[DFT (r2SCAN)] Cr4Ta2Si5 (No. 72): net magnetic moment = 0.00 μB/atom
[hybrid DFT (HSE06)] GaAl(H2S)BrCl5·H2O (P1): calculated band gap = 5.32 eV
[DFT (r2SCAN)] protoenstatite (magnesium metasilicate): volume = 10.8 Å³/atom; vs expt.: volume = 10.76 Å³/atom (298 K, diffraction)
[r2SCAN+rVV10] SnCdK2Te4 (No. 121): volume = 34.0 Å³/atom
[r2SCAN+rVV10] BaNa2Te (No. 139): formation energy = -0.97 eV/atom
[DFT (PBEsol)] SnGaSr (No. 156): logarithmic mean energy of the phonons that couple = 7.1 meV, London penetration depth without defects = 74 nm, coherence length without defects = 97 nm, spread of the superconducting gap over the Fermi surface = 44 %, product of λ and the phonons' mean square energy = 77 meV²
[DFT (r2SCAN)] AlSc4N4 (No. 139): volume = 11.9 Å³/atom
[DFT (r2SCAN)] Y8O7 (No. 225): volume = 15.0 Å³/atom
[r2SCAN's bands fitted to HSE06's (with spin-orbit coupling)] gallium antimonide-I, temperature: 600, bands: hse06, carriers: electrons, doping: 19: band gap of the bands used, in HSE06 with spin-orbit coupling = 0.55 eV
[r2SCAN+U] rutile-type vanadium(II) fluoride: formation energy = -3.00 eV/atom
[r2SCAN+U] NbV3O10 (Pc): shear modulus = 64 GPa, Young's modulus = 164 GPa
[DFT (r2SCAN)] KLiHfO3 (Cmcm), (110) surface: surface energy = 0.33 J/m2
[hybrid DFT (HSE06)] Al2TeSe4 (No. 87): calculated least direct gap = 2.58 eV
[phonons at Γ and the response to a field (r2SCAN+rVV10)] InYSe2 (No. 166), temperature: 600, bands: hse06, carriers: holes, doping: 19: static permittivity, as AMSET was given it = 29.8, polar phonon's effective energy = 19 meV
[DFT (LDA)] AgBaP3(01-12) surface (No. 166) (remark: perhaps lowered by a distortion): surface energy = 0.37 J/m2
[perturbation theory (r2SCAN)] TiCdAg2Te4 (No. 121), temperature: 300, bands: hse06, carriers: holes, doping: 19: electronic permittivity, as AMSET was given it = 10.2
[DFT (r2SCAN)] BeBiSiBO6 (No. 29): volume = 10.5 Å³/atom
[r2SCAN+rVV10] In6Cu3TlSiTe13(010) surface (No. 1): surface energy = 0.44 J/m2
[r2SCAN+rVV10] HfSc2B6 (No. 166): density = 6.19 g/cm³, energy above competing phases = 5 meV/atom, cohesive energy = 6.87 eV/atom, states at Fermi level = 0.23 per eV per atom
[harmonic phonons in HSE06 (as a correction to r2SCAN's)] Be3SiO5 (No. 2): lowest optical phonon at Γ (negative if imaginary) by HSE06 = 141 cm⁻¹, highest phonon at Γ without the LO shift by HSE06 = 1116 cm⁻¹, lowest phonon among the waves that double the cell (negative if imaginary) by HSE06 = 64 cm⁻¹, most imaginary phonon (negative, or 0 if there is none) by HSE06 = 0 cm⁻¹, highest phonon by HSE06 = 1184 cm⁻¹, mean phonon frequency by HSE06 = 601 cm⁻¹
[r2SCAN+rVV10] Bi2Te (No. 164): density = 8.59 g/cm³, energy above competing phases = 5 meV/atom, cohesive energy = 2.66 eV/atom, states at Fermi level = 0.04 per eV per atom
[DFT (r2SCAN)] BaMn2As2 (I4/mmm), (001) surface: ionization energy = 1.44 eV
[Boltzmann equation in PET-MAD, on a structure that the potential relaxed and DFT didn't] CaMg4SnBi2 (R-3m), temperature: 300: mean lattice thermal conductivity at 300 K by the Boltzmann equation in a learned potential = 3.95 W/(m K), lattice thermal conductivity in its best direction at 300 K by the Boltzmann equation in a learned potential = 4.35 W/(m K), lattice thermal conductivity in its worst direction at 300 K by the Boltzmann equation in a learned potential = 3.15 W/(m K), ratio of the best direction's lattice thermal conductivity to the worst's at 300 K by the Boltzmann equation in a learned potential = 1.38, mean lattice thermal conductivity with one isotope of each element at 300 K by the Boltzmann equation in a learned potential = 3.99 W/(m K), mean width of the phonons, as a share of their frequency, at 300 K by the Boltzmann equation in a learned potential = 1.67 %
[r2SCANh] CrNbVO6 (P312): largest atomic moment = 2.35 μB, magnetisation = 0.00 T, lead of parallel spins over the best other order = -5 meV per magnetic atom